DFT results

In4Se in I4/m | HSE06+D3 | ΔEf -0.1 eV/atom
La4Pt3Ag in Pmm2 | r2SCAN meta-GGA | ΔEf -1.0 eV/atom
Zr3SiO8 in I-42m | r²SCAN+rVV10 | ΔEf -3.6 eV/atom
MgHfN2 in I41/amd | r²SCAN+rVV10 | ΔEf -1.7 eV/atom
YGa2 in P6/mmm | r2SCAN meta-GGA | ΔEf -0.8 eV/atom; vs measured: formation enthalpy -204 kJ/mol, or -0.706 eV per atom (give or take 0.024, by direct synthesis calorimetry)
Zn3MoN4 in Pmn21 | r²SCAN+rVV10 | ΔEf -0.4 eV/atom
Hf2TiN2 in R3m | r2SCAN meta-GGA | ΔEf -1.6 eV/atom
BeHCl in Cmc21 | r²SCAN+rVV10 | ΔEf -0.9 eV/atom
Pt7Cu5 in Pmm2 | r²SCAN+rVV10 | ΔEf -0.1 eV/atom
Gd2SeI2 in R-3m | r²SCAN+rVV10 | ΔEf -1.8 eV/atom
Sc4SiTe3 in Pm-3m | r²SCAN+rVV10 | ΔEf -1.2 eV/atom
Ge2TeS in P21/m | r2SCAN meta-GGA | ΔEf -0.1 eV/atom
NaCaMnTiSi2O8F in P21/c | r²SCAN+U | ΔEf -3.1 eV/atom
LiCu2Se2 in P-4m2 | r2SCAN meta-GGA | ΔEf -0.5 eV/atom
TaSb2 in C2/m | optB86b-vdW | ΔEf -0.1 eV/atom
BaPdCuAl5 in Imm2 | r2SCAN meta-GGA | ΔEf -0.5 eV/atom
Pd4As3Se5 in R3 | r2SCAN meta-GGA | ΔEf -0.4 eV/atom
Y6MnBi2 in P-62m | r2SCAN meta-GGA | ΔEf -0.6 eV/atom
MgHf2N3 in Immm | r2SCAN meta-GGA | ΔEf -1.8 eV/atom
Mg3CdS4 in Pmn21 | r2SCAN meta-GGA | ΔEf -1.4 eV/atom
Cd3BeTe4 in P-43m | HSE06 hybrid DFT | ΔEf -0.5 eV/atom
Y4Ni2InSi4 in C2/m | r2SCAN meta-GGA | ΔEf -0.8 eV/atom
NaSnI3 in Cmc21 | HSE06+D3 | ΔEf -0.9 eV/atom
Ba2ZnSb2 in Ibam | r2SCAN meta-GGA | ΔEf -1.1 eV/atom